Benchmark for BaEr2Se4 (Pnma)

Volume. Calculations give 27.48 Å³/atom with HSEsol and 27.99 Å³/atom with r2SCAN+rVV10. Experiment gives 27.92 Å³/atom (100 K, diffraction).

Density. Calculations give 6.68 g/cm³ with r2SCAN+rVV10 and 6.8 g/cm³ with HSEsol. Measurements give 6.58 g/cm³ (CaFe2O4 type, X-ray) and 6.48 g/cm³ (CaFe2O4 type, pycnometric).